According to r2SCAN+rVV10, NbSnS₃Se [P3m1] (remark: doubtful: it includes the strain energy of another functional's geometry) has a ΔHf of -0.80 eV/atom.

At the DFT (PBE) level, Mg₂Al₃InS₈ [R-3m] shows a ΔHf of -1.09 eV/atom.

Experiment gives GeSb2Te4 (phase not stated) a formation enthalpy of -92 kJ/mol. At the DFT-LDA level, GST124 [R3m] shows a ΔHf of -0.10 eV/atom.

At the PET-OMAD-S (machine-learned potential) level, CdZn₂SSe₂ [Cm] shows a ΔHf of -0.67 eV/atom.

At the PET-OMat-S (machine-learned potential) level, AgCu₂Al₃ [C2] shows a ΔHf of -0.07 eV/atom.

According to DFT (PBE), BaPbSSe [R3m] has a ΔHf of -1.30 eV/atom.

According to PET-OMat-S (machine-learned potential), Mg₃Cd₂Zn₃S₈ [Cmm2] has a ΔHf of -0.99 eV/atom.

At the PET-OMat-S (machine-learned potential) level, Cd₁₂Se₉TeS₂ [Cm] shows a ΔHf of -0.61 eV/atom.

According to DFT-LDA, GeSc₂Se₂Te₂ [Imm2] has a ΔHf of -1.00 eV/atom.

At the PET-MAD-S 1.6 (machine-learned potential) level, Hf4ZrC5 [Immm] shows a ΔHf of -1.11 eV/atom.

Experiment gives Pt2Si (I4/mmm) a formation enthalpy of -190 kJ/mol (298.15 K, calorimetry). According to DFT (PBE), diplatinum silicide [I4/mmm] (remark: doubtful: it includes the strain energy of another functional's geometry) has a ΔHf of -0.67 eV/atom.

At the DFT (PBE) level, CoAgCu3 [Imm2] shows a ΔHf of 0.22 eV/atom.

At the r2SCAN+rVV10 level, GePbSi2C3Sn [Pm] (remark: doubtful: it includes the strain energy of another functional's geometry) shows a ΔHf of 0.57 eV/atom.

According to DFT (PBEsol), MoSiC₂ [P3m1] has a ΔHf of 0.29 eV/atom.

According to rev-vdW-DF2, a sheet of GeSb₂Se₂Te₂ [R3m] (layer number N = 1) has a ΔHf of -0.13 eV/atom.

At the DFT (PBE) level, TiNbGe₄ [Amm2] shows a ΔHf of -0.30 eV/atom.

In the lab, Nb2N (P-31m) shows a formation enthalpy of -255.6 kJ/mol (298.15 K, combustion bomb calorimetry). According to PET-MAD-S 1.6 (machine-learned potential), β-diniobium nitride has a ΔHf of -1.04 eV/atom.

According to DFT-LDA, Sc₃Ga₂N₅ [R-3m] has a ΔHf of -1.48 eV/atom.

At the r2SCAN+rVV10 level, BaSrZr₂O₆ [I-42m] (remark: doubtful: it includes the strain energy of another functional's geometry) shows a ΔHf of -3.68 eV/atom.

According to PET-OMAD-S (machine-learned potential), In₂Al₃B₃N₈ [Pm] has a ΔHf of -0.74 eV/atom.

According to RPBE+D3, Mg₂GeSiN₄ [Pc] (remark: doubtful: it includes the strain energy of another functional's geometry) has a ΔHf of -0.86 eV/atom.

At the DFT-LDA level, ScCoSn [Fmmm] (remark: doubtful: it includes the strain energy of another functional's geometry) shows a ΔHf of -0.34 eV/atom.

At the PBE+D3(BJ) level, a sheet of GaNbS₂Se₂ [Pm] (layer number N = 1) shows a ΔHf of -0.58 eV/atom.

At the DFT (PBEsol) level, SnGeCSiO₈ [Imm2] shows a ΔHf of -1.60 eV/atom.